Calculations on In₃GaTeSe₂S (space group Cm) (Cm-ordered, unlike-pair fraction 0%) with SOGGA11 yield a calculated VBM–CBM gap of 0.94 eV.
Calculations on Zn₂Pd₆B (space group Fm3̄m) with WC yield a density of electronic states g(E) within roughly 0.2 eV on either side of the Fermi level of 0.530 states/eV per atom.
With HSE06+D3, we obtain for C28H10F8S4 (space group P21/c) an effective mass of electrons of 3.90 m₀.
With PET-MAD-S 1.6 (machine-learned potential), we obtain for Cd₂Al₃GaS₈ (space group C2) (remark: without LO-TO splitting) a maximum zone-center phonon frequency (no LO-TO splitting) of 461 cm-1.
Calculations on MoP (space group P63/mmc) (-1% biaxial strain in the (0001) plane) with LDA yield a mean atomic volume of 13.7 Å3/atom. Measurements on unstrained MoP (P-6m2) find a volume of 14.35 Å³/atom (diffraction).
Calculations on Sn₂Te₂Se (space group Cmc2₁) with GGA-PBEsol yield a formation enthalpy of -0.26 eV/atom.
Calculations on HfTiO4 (space group Cmmm) (on the lattice of HfGeO4) with r²SCAN yield a bulk elastic modulus of 289 GPa. As measured, HfTiO4 (columbite-type (alpha-PbO2), disordered cations, Pbcn) has a bulk modulus of 147 GPa (ceramic, 300 K, high-pressure x-ray diffraction).
Calculations on Sr₂UCdO₆ (space group Fm3̄m) with PBE0-1/3 yield a calculated VBM–CBM gap of 5.39 eV.
Calculations on MgZn₂O₃ (space group I4̄m2) ((110) in-plane biaxial strain of +2%) with GGA-PBEsol yield a lattice parameter along the a axis of 3.225 angstrom, a lattice parameter c of 13.79 angstrom, a density ρ of 4.706 g/cm³, a ⟨dNN⟩ of 1.978 angstrom, a shortest Mg–neighbor distance in the first coordination shell of 1.973 angstrom and a distance from Mg to its farthest first-shell neighbor of 1.973 angstrom.
Calculations on Sr₂CuO₂I (space group R3̄m) ((0001) in-plane biaxial strain of -1.6%) with WC yield a calculated minimum direct band gap of 2.620 eV.
With GGA-PBEsol, we obtain for Pd₅RhCo₁₀ (space group C222) a formation enthalpy of 0.08 eV/atom.
With PET-MAD-S 1.6 (machine-learned potential), we obtain for Ti₂TaW₅ (space group P4₂/mmc) a mean atomic volume of 16.2 Å3/atom.
Calculations on BaPbAu₂As₂ (space group P3̄m1) ((112̄0) in-plane biaxial strain of +0.8%) with GGA-PBEsol yield a density of electronic states g(E) within roughly 0.2 eV on either side of the Fermi level of 0.169 states/eV per atom, a total energy per atom referenced to zero strain of 0.902 meV/atom and a mean biaxial stress (tension positive) of 0.763 GPa.
Calculations on Rh₄Ni₅ (space group I4/mmm) with PET-OMat-S (machine-learned potential) (remark: without LO-TO splitting) yield a maximum zone-center phonon frequency (no LO-TO splitting) of 243 cm-1.
With r2SCAN+rVV10, we obtain for Y₃Ir (space group Cmcm) a density of electronic states g(E) within roughly 0.2 eV on either side of the Fermi level of 1.033 states/eV per atom.
Calculations on Na₂ZnSnS₄ (space group I4̄2m) with r2SCANh yield an optical reflectance for 589 nm light of 14.00 %, a refractive index at 589 nm of 2.196, a k (589 nm) of 0.000, a refractive index at 193 nm of 2.439 and a k (193 nm) of 1.286.
With MVS, we obtain for RuCoCuAl (space group P4mm) ([001], [110] shear strain component = +4.5%) a net spin moment of 0.55 μ_B/atom.
With PET-OMat-S (machine-learned potential), we obtain for LaInHgTe3 (space group Cmcm) a lowest zone-centre optic mode frequency (negative when imaginary) of 16.40 cm-1.
Calculations on LaLuGeN2O2 (space group P3m1) with WC yield a mean atomic volume of 16.3 Å3/atom.
With AM05, we obtain for SrHfPb2O6 (space group F-43m) (on the lattice of CaHfPb2O6) a calculated minimum direct band gap of 2.578 eV.
Calculations on AgInGeSe4 (space group I-4) with r2SCAN50 yield a calculated VBM–CBM gap of 4.26 eV. When AgInGeSe4 (tetragonal) is measured, the band gap is 1.58 eV.
With r²SCAN, we obtain for RhNiPt₂Al₄ (space group Imm2) (lattice fixed to that of RhNiCu₂Al₄) a density of electronic states g(E) within roughly 0.4 eV on either side of the Fermi level of 0.386 states/eV per atom.
With HSE, we obtain for BaMg₆Ag₄ (space group P6̄m2) ([112̄0], [0001] shear strain component = +6.75%) a density of electronic states g(E) within roughly 0.4 eV on either side of the Fermi level of 0.424 states/eV per atom.
Calculations on Ni₃In₂Te₂ (space group C2/m) ((100) in-plane biaxial strain of +1%) with PET-OMAD-S (machine-learned potential) yield a total energy per atom referenced to zero strain of 1.122 meV/atom and a mean biaxial stress (tension positive) of 0.916 GPa.